First-principles data

MgBe2ZnSe4 [P-42m]
functional: HSEsol
volume per atom: 20.2 Å³/atom

BSi$_{2}$P [I$\bar{4}$2d]
functional: WC
volume per atom: 15.1 Å³/atom

BaO [P42/mnm]
functional: LDA
volume per atom: 25.7 Å³/atom

wolframite InTaO4 [P2/c]
functional: r2SCAN+D3(BJ)-ATM
volume per atom: 12.0 Å³/atom
measured: volume = 11.98 Å³/atom (diffraction)

Zn4Hg3S6Se [R3m], at 1 GPa
functional: r²SCAN
volume per atom: 22.2 Å³/atom

Li$_{2}$SrTiO$_{4}$ [I$\bar{4}$2m]
functional: PBEsol
volume per atom: 11.9 Å³/atom

IrCu$_{3}$ [Pm$\bar{3}$m]
functional: SCAN+rVV10
volume per atom: 11.8 Å³/atom

ZnNiGaAl [P4mm]
functional: SCAN
volume per atom: 13.2 Å³/atom

RbNa$_{2}$H$_{3}$ [Immm]
functional: PBEsol
volume per atom: 18.0 Å³/atom

Bi$_{4}$O$_{4}$TeS [Cmmm]
functional: HSE06
volume per atom: 18.9 Å³/atom

ZnYAl$_{4}$ [P$\bar{3}$m1]
functional: PBEsol
volume per atom: 18.5 Å³/atom

Cr2MoVN4 [P3m1], +0.8% biaxial strain in the (0001) plane
functional: HSE06
volume per atom: 8.6 Å³/atom